KInO2 in P-3m1
functional: MS2
atomic volume: 14.7 A^3/atom

Y4GaPS2 in P2/m
functional: r2SCAN-L
atomic volume: 22.6 A^3/atom

Cu2InGaTe4 in I-42m, +0.5% biaxial strain in the (001) plane
functional: r²SCAN
atomic volume: 28.9 A^3/atom

InGaN2 in R3m
functional: HSE
atomic volume: 13.4 A^3/atom

omega-phase Ti, -1.5% uniaxial strain along [0001]
functional: PET-MAD-S 1.6 (machine-learned potential)
atomic volume: 17.0 A^3/atom
experimental value: unstrained Ti (P63/mmc): volume = 17.66 Å³/atom (diffraction)

Sn7C in Pmm2
functional: HSE
atomic volume: 29.3 A^3/atom

o-Zr3N4
functional: GGA-PBEsol
atomic volume: 12.1 A^3/atom
experimental value: Zr3N4 (I-43d): volume = 10.94 Å³/atom (diffraction)

CuInTe2 in Pmn2_1
functional: GGA-PBEsol
atomic volume: 29.7 A^3/atom
experimental value: CuInTe2 (I-42d): volume = 29.33 Å³/atom (diffraction)

In3Al2As5 in R3m, +4.5% uniaxial strain along [0001]
functional: GFN1-xTB (tight binding)
atomic volume: 25.3 A^3/atom

W6IrAl in Pm-3
functional: AM05
atomic volume: 15.1 A^3/atom

TaVSi2Sb2 in P4mm
functional: vdW-DF3-opt1
atomic volume: 17.2 A^3/atom

FeRu3Pt8 in C2/m
functional: r²SCAN
remark: not the ground state; doubtful
atomic volume: 14.7 A^3/atom

Ga2AlP3 in I-4m2, at 3 GPa
functional: r²SCAN
atomic volume: 19.7 A^3/atom

Ba4TeSe3 in R-3m
functional: SevenNet-l3i5 (machine-learned potential)
atomic volume: 38.9 A^3/atom

Mg2ZnC3N6 in C2/m, at 8 GPa
functional: r²SCAN
atomic volume: 9.9 A^3/atom

InGa2AlSb4 in I-4
functional: PET-MAD-S 1.6 (machine-learned potential)
atomic volume: 30.5 A^3/atom

Na2AgAsO4 in I-4
functional: r2SCAN+D3(BJ)
atomic volume: 13.6 A^3/atom

Cs4Sn4Br5Cl7 in Pm
functional: r²SCAN
atomic volume: 34.7 A^3/atom

IrPt2Al2 in P-3m1, at 20 GPa
functional: r2SCAN+rVV10
atomic volume: 13.9 A^3/atom

Au3AgBi2 in I4/mmm
functional: r²SCAN
atomic volume: 24.0 A^3/atom

V2Zn3 in P-1
functional: r²SCAN
remark: doubtful
atomic volume: 13.7 A^3/atom

Sc2ZrPdCu2Al3 in Amm2
functional: r²SCAN
atomic volume: 17.0 A^3/atom

Cu2ZnI4 in I-42m
functional: DFT-LDA
atomic volume: 29.4 A^3/atom

half-Heusler TiPtGe in F-43m, -1% uniaxial strain along [001]
functional: SOGGA11
atomic volume: 17.8 A^3/atom